PBEsol run on Cu2S in Pn-3m finished: V/N = 19 Å³/atom [measured: Cu2S (P43212): volume = 15.02 Å³/atom (diffraction)]
r2SCAN run on D022-Ga3Ti in I4/mmm finished: V/N = 15 Å³/atom [measured: volume = 15.67 Å³/atom (diffraction)]
r²SCAN+rVV10 run on YScGaN3 in I4mm finished: V/N = 12 Å³/atom
PBE+D3(BJ) run on InBN2 in R3, external pressure of 10 GPa finished: V/N = 11 Å³/atom